DFT results

[SevenNet-l3i5 (machine-learned potential)] MnZn3Te2Se2 in Cmm2 (remark: not the ground state): bulk modulus K = 24 GPa
[rev-vdW-DF2] In2Ga2S3Se in R3m: average volume per atom = 25.1 Å³ per atom
[r²SCAN] SnSeO in P31, -0.5% biaxial strain in the (0001) plane: effective mass of electrons = 0.28 m_0
[PET-OMAD-S (machine-learned potential)] HfW2N in P4/nmm, at the lattice parameters of HfTa2N: G_VRH = 109.5 GPa, Young's modulus E in the Hill approximation = 278.5 GPa, single-crystal elastic constant C11 = 345.7 GPa, single-crystal elastic constant C12 = 137.0 GPa, single-crystal elastic constant C13 = 138.6 GPa, single-crystal elastic constant C33 = 309.2 GPa
[HSE] UAu2 in Cmcm: density of states within about 0.2 eV of the Fermi energy = 0.465 states/eV per atom, near-E_F spin polarization = 16.40 %, largest local spin magnetic moment μ_spin = 2.746 Bohr magnetons; vs observed: UAu2 (P6/mmm): ordered moment = 1 μB (for U, 2 K, magnetometry and neutron diffraction)
[GGA-PBEsol] TiMn2Cd in P4/mmm (remark: doubtful): D_calc = 7.765 g/cm3, ⟨d_NN⟩ = 2.675 Å, cell parameter a = 4.098 Å, unit cell dimension c = 3.440 Å, average nearest-neighbor distance at the 8-coordinate Cd site = 2.675 Å
[r²SCAN] CuCdAlO3 in Cm: density of states within about 0.2 eV of the Fermi energy = 0.286 states/eV per atom
[HSE] Ca2ScSbO6 in Fm-3m: formation energy from the elements = -2.71 eV atom⁻¹
[r²SCAN] Pb2CN2Cl2 in C2/m: effective mass of electrons = 0.68 m_0
[GGA-PBEsol] RbPbBr3 in Pnma: effective mass of electrons = 0.57 m_0
[HSE06+D3(BJ)] HfSn4S4Se6 in P3m1, -1% biaxial strain in the (0001) plane: theoretical electronic band gap = 1.13 eV
[r²SCAN] Ta4Mn in I4/m: average volume per atom = 16.6 Å³ per atom